First-principles data

[HSE] MgMn₂Hg₂Te₅ (Cm): calculated energy gap = 1.18 eV
[GGA-PBEsol] Li₂SiSe₂S (Cmc2₁): conduction-band effective mass = 0.51 m_e
[GGA-PBEsol] dhcp aluminium (P6₃/mmc), +1.5% biaxial strain parallel to (0001) (remark: without LO-TO splitting): top zone-centre optical mode = 327 cm⁻¹
[HSE] Sc₂Co₉Ga (P4/mmm): E_form = -0.28 eV per atom
[rVV10] Sc2SeTe2 (R-3m): bulk modulus K = 34 GPa
[r²SCAN] Pb₂CdS₂Se (Imm2): average volume per atom = 25.5 Å³ per atom
[OFR2] Hf5MoCu2 (I4/mmm) (remark: doubtful: it includes the strain energy of another functional's geometry): E_form = -0.01 eV per atom
[GFN1-xTB (tight binding)] Al4GaNP4 (Imm2), +2% uniaxial strain along [001]: strain energy = 1.649 meV atom⁻¹, σ_uniaxial (tensile > 0) = 1.364 GPa
[r²SCAN+rVV10] Fe₆InGe (P4/mmm): calculated energy gap = 0.00 eV
[HSE] cadmium(II) sulfide (CdS) (R3m), -1.5% [11̄00] uniaxial strain: lattice constant c = 51.08 Å, density = 4.717 g/cm³, mean nearest-neighbour distance = 2.543 Å, minimum first-shell coordination distance d_min of S = 2.542 Å, longest S–X distance (X = first-shell neighbor) = 2.553 Å, mean transverse strain ε_trans = 0.527 %; vs experimental value: unstrained CdS (greenockite, hexagonal, P63mc): density 4.82 g/cm³
[GGA-PBEsol] AgIn3P2Se2 (P-4m2): E_form = -0.28 eV per atom
[rev-vdW-DF2] platinum sesquisulfide (Pt₂S₃) (R3̄m): average volume per atom = 17.8 Å³ per atom
[HSE] tetragonal WO3 (P4/ncc) (remark: doubtful: the cell's symmetry or starting geometry may have kept it from a lower structure): calculated energy gap = 1.70 eV; vs experimental value: WO3 (P21/c): band gap 2.8 eV (approximate)
[PET-OMat-S (machine-learned potential)] Ag6Si (P4/mmm): average volume per atom = 18.2 Å³ per atom
[r²SCAN+rVV10] VReSe₄ (Cm), P = 4 GPa: mean density of states in a window of roughly ±0.2 eV centred on E_F = 0.337 states/eV per atom
[EAM (force field)] Zr₂Ag (Cmmm): Hill shear modulus = 29.25 GPa, polycrystalline Young's modulus (Hill) = 80.39 GPa, VRH Poisson's ratio = 0.374, longitudinal wave speed c_L in a polycrystal = 4.401 km/s, polycrystalline transverse sound velocity = 1.974 km/s, Debye temperature (elastic) = 238.8 K
[HSE] Cu2InBi (Pmm2): average volume per atom = 20.4 Å³ per atom
[WC] Mg₂Cu (Fm3̄m): average volume per atom = 20.0 Å³ per atom; vs experimental value: Mg2Cu (Fddd): volume 18.22 Å³/atom (diffraction)
[DFT-LDA] ZrCrIr6 (P4/mmm): calculated energy gap = 0.00 eV
[DFT-LDA] Co₆PtPd (P4/mmm), +2.4% [110] uniaxial strain: magnetic moment = 1.40 μ_B/atom
[GGA-PBEsol] NpSi3 (P4/mmm): mean density of states in a window of roughly ±0.4 eV centred on E_F = 1.141 states/eV per atom, Hill shear modulus = 100.7 GPa, polycrystalline Young's modulus (Hill) = 238.3 GPa, elastic tensor component C11 = 221.5 GPa, elastic tensor component C12 = 88.87 GPa, elastic tensor component C13 = 62.21 GPa
[r²SCAN+D3(BJ)] B₅PAs₃Sb (R3m), -0.5% biaxial strain parallel to (0001): hole effective mass (harmonic mean over directions) = 0.281 m_e
[revPBE0] Zn3Hg5S8 (Pm): calculated smallest direct gap = 1.930 eV
[MACE-MPA-0 (machine-learned potential)] Ti6In2O (Fm-3m): average volume per atom = 16.3 Å³ per atom
[EAM (force field)] Ni₄Au₅ (I4/mmm): Hill shear modulus = 34.23 GPa, polycrystalline Young's modulus (Hill) = 95.20 GPa, elastic tensor component C11 = 201.4 GPa, elastic tensor component C12 = 104.8 GPa, elastic tensor component C13 = 134.7 GPa, elastic tensor component C33 = 155.7 GPa
[PET-OMat-S (machine-learned potential)] UNi₂Si₂ (P4/nmm): average volume per atom = 14.7 Å³ per atom; vs experimental value: UNi2Si2 (I4/mmm): volume 15.01 Å³/atom (diffraction)
[r²SCAN] Ba3SrZn3H14 (P31m): hole effective mass (harmonic mean over directions) = 0.619 m_e
[optB88-vdW] Ta₂Ir₅Rh (Amm2): mean density of states in a window of roughly ±0.2 eV centred on E_F = 0.413 states/eV per atom
[PET-OMAD-S (machine-learned potential)] Pb₂ZrO₂Se₂ (I4/mmm), +1% [110] uniaxial strain: strain energy = 1.247 meV atom⁻¹, σ_uniaxial (tensile > 0) = 1.966 GPa
[SevenNet-l3i5 (machine-learned potential)] VCr₇ (I4/mmm): average volume per atom = 11.8 Å³ per atom
[r²SCAN] La2Cu2O5 (Pbam), -0.8% biaxial strain in the (100) plane: mean density of states in a window of roughly ±0.4 eV centred on E_F = 0.239 states/eV per atom, strain energy = 1.024 meV atom⁻¹, half-trace of the in-plane stress tensor (compression negative) = -1.589 GPa
[GGA-PBEsol] ScBiO₃ (Cc), [001] axis strained by +1.5%, remaining dimensions unchanged: mean nearest-neighbour distance = 2.117 Å, minimum first-shell coordination distance d_min of Bi = 2.200 Å, longest Bi–X distance (X = first-shell neighbor) = 2.485 Å